First-principles data

C4H12P10S8 in P-1 / r²SCAN+D3(BJ) / average volume per atom 16 Å³ per atom
Ba2La2O5 in P21/c / DFT-r2SCAN / average volume per atom 18 Å³ per atom
PdSn3 in No. 64, (001) plane strained biaxially by +0.5% / DFT-r2SCAN / average volume per atom 23 Å³ per atom; vs experiment: unstrained PdSn3 (Cmce): volume = 22.60 Å³/atom (diffraction)
Co3PdTe8 in No. 12, ε_[010] = +0.8%, uniaxial / DFT-r2SCAN / average volume per atom 24 Å³ per atom